* Bi2O3 [Fd-3m]: DFT-HSE06 complexity factor of the electrons in HSE06 1.9, electron mass in HSE06, in the lightest direction 0.61 mₑ, electron mass in HSE06, in the heaviest direction 0.61 mₑ, least vertical distance from the electrons' band to the next, near its edge, in HSE06 0.00 eV, assured complexity factor of the electrons in HSE06 1.9, assured density-of-states mass of the electrons in HSE06 0.93 mₑ
* TlCuO [I4_1/a]: r2SCAN+U formation energy -0.62 eV per atom
* InOBr [Pmmn]: HSE06+D3 calculated least direct gap 3.61 eV, calculated band gap with spin-orbit coupling 3.32 eV, density 5.63 g/cm³, energy above competing phases 1 meV/atom
* Mg4InGa3Sb4Se4 [Pm], (001) surface: r2SCAN+rVV10 surface energy 0.51 J/m²
* PdPo7O16 [P-1]: DFT-r2SCAN free path beyond which half of the heat is carried at 300 K by the Boltzmann equation in r2SCAN 11.1 nm, share of the heat-carrying phonons' scattering that is by four-phonon collisions at 300 K by the Boltzmann equation in r2SCAN 9.6 %
* Li12Al3Si4 [I-43d]: DFT-PBEsol net magnetic moment 0.00 μB per atom
* MgCN2 [I-42d]: DFT-r2SCAN electronic permittivity by r2SCAN 4.60
* Cu3Cd3GaSe6 [P2_13], temperature: 300: Boltzmann equation in PET-MAD, on a structure that the potential relaxed and DFT didn't mean width of the phonons, as a share of their frequency, at 300 K by the Boltzmann equation in a learned potential 10.17 %
* LiAl2VN4 [Pmn2_1]: DFT-r2SCAN bulk modulus 152 GPa
* Zr2CoCuGe2 [I-42d]: DFT-r2SCAN net magnetic moment 0.00 μB per atom
* AgIn3 [Pm-3m]: DFT-PBEsol volume 22.6 Å³ per atom
* GaTeI [Pnnm]: HSE06+D3 formation energy -0.48 eV per atom
* BiScO3 [Pnma]: DFT-HSE06 calculated least direct gap 4.05 eV, calculated band gap with spin-orbit coupling 3.52 eV
* ZnO [P6_3mc]: Boltzmann equation in r2SCAN share of the lattice thermal conductivity that is tunnelling between modes at 300 K by the Boltzmann equation in r2SCAN 0.83 %, ratio of the best direction's lattice thermal conductivity to the worst's at 300 K by the Boltzmann equation in r2SCAN 1.01, lattice thermal conductivity in its worst direction at 300 K by the Boltzmann equation in r2SCAN 36.95 W/(m K), mean width of the phonons, as a share of their frequency, at 300 K by the Boltzmann equation in r2SCAN 0.75 %, mean lattice thermal conductivity at 300 K by the Boltzmann equation in r2SCAN 37.09 W/(m K) [experiment: ZnO (wurtzite, P63mc): thermal conductivity 60 W/(m K) (300 K)]
* delafossite CuAlO2 [R-3m], temperature: 300, grain: 20, mass of: Cu, mass: 254.0: Boltzmann equation in the hybrid HSE06, with Cu's mass set to 254 mean lattice thermal conductivity at 300 K by the Boltzmann equation in HSE06, with one element's mass changed 57.06 W/(m K), lattice thermal conductivity in its best direction at 300 K by the Boltzmann equation in HSE06, with one element's mass changed 69.93 W/(m K), lattice thermal conductivity in its worst direction at 300 K by the Boltzmann equation in HSE06, with one element's mass changed 50.62 W/(m K), ratio of the best direction's lattice thermal conductivity to the worst's at 300 K by the Boltzmann equation in HSE06, with one element's mass changed 1.38, mean lattice thermal conductivity with one isotope of each element at 300 K by the Boltzmann equation in HSE06, with one element's mass changed 60.05 W/(m K), mean width of the phonons, as a share of their frequency, at 300 K by the Boltzmann equation in HSE06, with one element's mass changed 0.85 %
* InAlSe3 [Cmc2_1]: DFT-HSE06 calculated band gap 1.82 eV
* Ti4C3 [C2/m]: DFT-r2SCAN volume 11.6 Å³ per atom
* columbite-type SnO2: r2SCAN, of the electrons alone, at long wavelengths birefringence 0.042, refractive index 2.052 [experiment: SnO2 (cassiterite (tetragonal), P42/mnm): size of the birefringence 0.096; SnO2 (cassiterite, P42/mnm): refractive index 2.03 (at 589 nm, mean index, natural mineral)]
* K2TlSb [Fm-3m]: r2SCAN+rVV10 density 4.91 g/cm³, energy above competing phases 120 meV/atom, cohesive energy 2.10 eV/atom
* InGa2AlBi2Sb2 [R3m], (11-23) surface: DFT-r2SCAN surface energy 0.57 J/m²
* Mo2O3 [R-3c], temperature: 300: Boltzmann equation in r2SCAN+U (remark: without scattering by spins) mean lattice thermal conductivity at 300 K by the Boltzmann equation in r2SCAN+U 30.00 W/(m K), lattice thermal conductivity in r2SCAN+U at 300 K in the worst direction 24.5 W/(m K), ratio of the best direction's lattice thermal conductivity to the worst's at 300 K by the Boltzmann equation in r2SCAN+U 1.68
* B2 MgTl: DFT-r2SCAN net magnetic moment 0.00 μB per atom
* ScSbSe2S [I4/m]: DFT-HSE06 calculated band gap 1.77 eV
* orthorhombic MgSiN2 [Pna21]: DFT-r2SCAN shear modulus 114 GPa, Young's modulus 284 GPa [experiment: shear modulus 113 GPa (powder), Young's modulus 281 GPa (ceramic)]
* Ca2Mg2Zn15 [R-3m], (01-12) surface: DFT-r2SCAN surface energy 0.97 J/m²
* GaAl4As5 [Cmc2_1]: DFT-HSE06 calculated band gap 2.16 eV
* Ba2Sn [Fm-3m], (331) surface: DFT-r2SCAN surface energy 0.43 J/m²
* InO(NO3) [P-1]: r2SCAN+rVV10 calculated band gap 3.10 eV
* CuTeCl5 [P4/n], temperature: 300, bands: hse06, carriers: electrons, doping: 19: strained cells' levels (r2SCAN, without spin-orbit coupling) electrons' deformation potential 1.8 eV
* Sn2As5 [C2/m]: DFT-r2SCAN shear modulus 10 GPa, Young's modulus 26 GPa
* CuTaO3 [R-3c], temperature: 300: r2SCAN+U lattice thermal conductivity in its best direction at 300 K by the Boltzmann equation in r2SCAN+U 6.69 W/(m K), mean lattice thermal conductivity with one isotope of each element at 300 K by the Boltzmann equation in r2SCAN+U 5.95 W/(m K), share of the heat-carrying phonons' scattering that is by four-phonon collisions at 300 K by the Boltzmann equation in r2SCAN+U 18.0 %, free path beyond which half of the heat is carried at 300 K by the Boltzmann equation in r2SCAN+U 10.5 nm, lattice thermal conductivity along a at 300 K by the Boltzmann equation in r2SCAN+U 5.54 W/(m K), lattice thermal conductivity along b at 300 K by the Boltzmann equation in r2SCAN+U 5.54 W/(m K)
* Ba3HfTa2Se9 [P63/mmc]: r2SCAN+U density 6.69 g/cm³, energy above competing phases 57 meV/atom